Calculated properties

* Ca2PaRb3S6 [C2/m]: HSE calculated minimum direct band gap 3.53 eV, calculated band gap including spin-orbit coupling 3.43 eV, calculated smallest same-k valence-to-conduction gap with SOC 3.43 eV
* CoMnO12V4 [P1]: HSE calculated minimum direct band gap 2.80 eV
* CsGdSSe [P6_3mc]: HSE calculated minimum direct band gap 2.80 eV
* Na2AgAcCl6 [R3]: r²SCAN+rVV10 calculated minimum direct band gap 4.24 eV, calculated band gap including spin-orbit coupling 4.08 eV
* CrK4O5 [I4]: HSE calculated minimum direct band gap 2.73 eV, calculated band gap including spin-orbit coupling 2.71 eV
* C3H5CuIN3S [P21/c]: r²SCAN+rVV10 calculated minimum direct band gap 2.63 eV, calculated band gap including spin-orbit coupling 2.56 eV
* C16H24Br2O8 [P-1]: HSE calculated minimum direct band gap 4.17 eV, calculated band gap including spin-orbit coupling 4.16 eV
* C2PdRb2 [P-3m1]: HSE calculated minimum direct band gap 2.42 eV, calculated band gap including spin-orbit coupling 2.34 eV; vs experiment: smallest direct gap = 2.77 eV (powder, diffuse reflectance), optical gap = 2.77 eV (at the absorption edge's inflection point, at an unstated temperature, by diffuse reflectance, on a powder)